Computed values

| Crystal | Symmetry | Theory | Volume [Å³ per atom] | expt. |
|---|---|---|---|---|
| hexagonal MgRhGa | P-62m, #189 | r²SCAN | 16 | - |
| rhombohedral SrYMg2Au4 | R-3m, #166 | r²SCAN | 23 | - |
| C8H5NO2 | P-1 | r²SCAN+rVV10 | 10 | volume 10.58 Å³/atom (296 K, diffraction) |
| monoclinic Sc2O(TeO3)2 | C2/c, #15 | r²SCAN | 15 | - |
| monoclinic Sr3Ag3Ga | C2/m, #12 | r²SCAN | 29 | - |
| tetragonal KCeTe4 | P4/nbm, #125 | r²SCAN+rVV10 | 35 | - |
| monoclinic Ag2IrF8 | C2/m, #12 | r²SCAN+rVV10 | 14 | - |
| trigonal Rb3PuNb2O8 | P-3m1, #164 | r²SCAN | 19 | - |
| monoclinic BaTe3O7 | P21/c, #14 | r²SCAN | 17 | volume 16.41 Å³/atom (293 K, diffraction) |
| monoclinic Sr4ZnN | C2/m, #12 | r²SCAN+rVV10 | 35 | - |
| orthorhombic Rh5Ga2Sb | Pbam, #55 | r²SCAN | 15 | - |
| monoclinic Ti2Cr2C3 | C2/m, #12 | r²SCAN | 10 | - |
| MgAg8In2 | C2/m | r²SCAN | 18 | - |
| orthorhombic Ni4GaGe | Pmc21, #26 | r²SCAN | 11 | - |
| rhombohedral Na3In3GeO8 | R-3m, #166 | r²SCAN | 13 | - |
| orthorhombic KCaP3O9 | Pnma, #62 | r²SCAN | 16 | KCaP3O9 (P-6c2): volume 14.88 Å³/atom (293 K, diffraction) |
| Ba2Mg2As2O | P63/mmc | r²SCAN+rVV10 | 25 | - |
| orthorhombic Y5SbS4 | Immm, #71 | r²SCAN | 23 | - |
| TiVNi6 | P-6m2 | r²SCAN | 11 | - |
| trigonal KAm2Br6 | P-31m, #162 | r²SCAN+rVV10 | 37 | - |
| cubic MgPt12B4 | Im-3, #204 | r²SCAN | 14 | - |
| Li2PbP2O7 | R32 | r²SCAN | 14 | - |
| hexagonal NaTaO2 | P63/mmc, #194 | r²SCAN | 11 | - |
| trigonal Y2ScPd3 | P-3m1, #164 | r²SCAN | 20 | - |